Computed values

Crystal  Space group  System  Functional  Remark  Result  experiment
BaInScSi2  Cmmm, No. 65  biaxially strained by +2.4% in the (001) plane  DFT (PBE)  -  length of lattice vector a 11.24 Å; cell parameter along the b axis 12.34 Å; c 3.678 Å; density 4.599 g/cc; average nearest-neighbor distance ⟨d_NN⟩ 2.817 Å; shortest Sc–neighbor distance in the first coordination shell 2.796 Å  -
O3SrZr  Pnma, No. 62  uniaxial strain ε = -1.5% along [010]  rev-vdW-DF2  -  volume per atom 14.0 A^3/atom  unstrained O3SrZr (Pnma): volume 13.79 Å³/atom (diffraction)
N5NbTi4  R-3m, No. 166  uniaxial strain ε = -1.6% along [0001]  GFN1-xTB (tight binding)  -  volume per atom 8.5 A^3/atom  -
O6SnSr2Ta  Fm-3m, No. 225  -  DFT (PBE)  -  DOS within ~0.2 eV of E_F 0.199 states/eV per atom  -
wurtzite CdTe  P63mc  +1.5% shear strain between [0001] and [1-100]  DFT (PBE)  -  average nearest-neighbor distance ⟨d_NN⟩ 2.853 Å; shortest Te–neighbor distance in the first coordination shell 2.852 Å; distance from tellurium to the furthest atom in its first coordination sphere 2.861 Å  -
GaIn3SSe3  P3m1, No. 156  uniaxial strain ε = +0.8% along [11-20]  PBE+D3(BJ)  -  length of lattice vector a 3.927 Å; c 16.29 Å; density 5.186 g/cc; average nearest-neighbor distance ⟨d_NN⟩ 2.584 Å; shortest Ga–neighbor distance in the first coordination shell 2.523 Å; distance from gallium to the furthest atom in its first coordination sphere 2.625 Å  -
Li2SrSnS4  I-42m  at 3 GPa  DFT (PBE)  doubtful  average electron effective mass 0.87 m₀  -
VMoSeTe3  P3m1  on the lattice of WMoSeTe3  DFT-LDA  doubtful  DOS within ~0.2 eV of E_F 0.444 states/eV per atom; spin polarisation of the electronic states near the Fermi level -4.55 %  -
MoReS8W2  Pmm2, No. 25  -  PET-OMat-S (machine-learned potential)  doubtful: it includes the strain energy of another functional's geometry  formation energy per atom -0.72 eV/atom  -
Li4TaCo3O8  R-3m  -  r2SCANh  -  largest single-site spin moment (m_max) 2.836 μB  -
GeSi9  R3m, No. 160  -  GFN1-xTB (tight binding)  -  average electron effective mass 0.38 m₀  -
Ir3La  R-3m, No. 166  -  r2SCAN meta-GGA  -  length of lattice vector a 5.392 Å; c 26.59 Å; density 15.97 g/cc; average nearest-neighbor distance ⟨d_NN⟩ 2.751 Å; shortest La–neighbor distance in the first coordination shell 3.113 Å; distance from lanthanum to the furthest atom in its first coordination sphere 3.709 Å  a = 5.32, c = 26.34 Å (rhombohedral PuNi3 type, hexagonal setting, diffraction)
MoS3SeW  P3m1, No. 156  biaxially strained by -1% in the (0001) plane  GFN1-xTB (tight binding)  -  average electron effective mass 0.93 m₀  -
FeO3Sb  R3c, No. 161  sheared by +0.75% between the [11-20] and [0001] axes  DFT (PBE)  -  largest single-site spin moment (m_max) 3.683 μB  -
Al2AsP  Pmn21, No. 31  -  PBE+D3(BJ)  -  calculated VBM–CBM gap 1.34 eV  -
YNi5Sb  Pnma  -  DFT (PBE)  -  largest single-site spin moment (m_max) 0.000 μB  -